DFT results

formula & space group & system & functional & atomic volume [A^3/atom] & lab value \\
\hline
Nb2Mo2Ge3Si5 & Amm2, #38 & - & PBEsol & 14.4 & - \\
CsKMgTe2 & P-4m2, #115 & - & PBEsol & 40.8 & - \\
δ3-molybdenum mononitride & - & +1.6% biaxial strain in the (0001) plane & PBEsol & 10.1 & unstrained MoN (P63mc): volume 10.01 Å³/atom (diffraction) \\
Pt3Cd3Ga2 & Pmm2, #25 & +0.8% uniaxial strain along [001] & PBE & 18.6 & - \\